{"formula": "orthorhombic In2Te3", "sg": "Imm2", "case": "using the r2SCAN-rVV10 relaxed structure", "experimental value": "In2Te3 (F-43m): smallest direct gap = 1.14 eV (298 K)", "xc": "DD-r²SCANH with spin-orbit coupling", "calculated least direct gap [eV]": 1.03}
{"formula": "tetragonal Cs2PdSe8", "sg": "I41/acd", "case": "using the r2SCAN-rVV10 relaxed structure", "xc": "r²SCANh", "calculated least direct gap [eV]": 1.98}
{"formula": "B1 YN", "case": "geometry optimized with r2SCAN", "experimental value": "smallest direct gap = 1.45 eV (powder, optical absorption edge)", "xc": "B3LYP", "calculated least direct gap [eV]": 2.02}
{"formula": "orthorhombic PdS2", "sg": "Pbca", "case": "geometry optimized with r2SCAN", "xc": "DD-r²SCANH with spin-orbit coupling", "calculated least direct gap [eV]": 1.75}
{"formula": "fluorite UO2", "case": "structure from r2SCAN with a Hubbard U correction", "experimental value": "band gap = 2.1 eV", "xc": "HISS", "calculated least direct gap [eV]": 3.96}
{"formula": "AlSb", "sg": "F-43m", "case": "on the r2SCAN+rVV10 structure", "experimental value": "smallest direct gap = 2.3 eV (300 K)", "xc": "HISS", "calculated least direct gap [eV]": 2.73}
{"formula": "Cs2ZnGe3Se8", "sg": "P212121", "experimental value": "band gap = 2.31 eV (orthorhombic)", "xc": "optB88-vdW", "calculated least direct gap [eV]": 1.13}
{"formula": "Magnéli phase Ti4O7", "case": "structure from r2SCAN with a Hubbard U correction", "xc": "DFT-HSE06", "calculated least direct gap [eV]": 1.25}
{"formula": "monoclinic ZrCl4", "sg": "P2/c", "xc": "PBE+D3", "calculated least direct gap [eV]": 3.60}
{"formula": "alpha-ZrW2O8", "experimental value": "band gap = 4.0 eV (powder)", "xc": "HSE06, corrected for spin-orbit coupling", "calculated least direct gap [eV]": 5.31}
{"formula": "orthorhombic YbFeO3", "experimental value": "optical gap = 2.1 eV (orthorhombic)", "xc": "HSE06+D3", "calculated least direct gap [eV]": 3.65}
{"formula": "cubic MnV2O4", "sg": "Fd-3m", "xc": "SCAN", "calculated least direct gap [eV]": 0.73}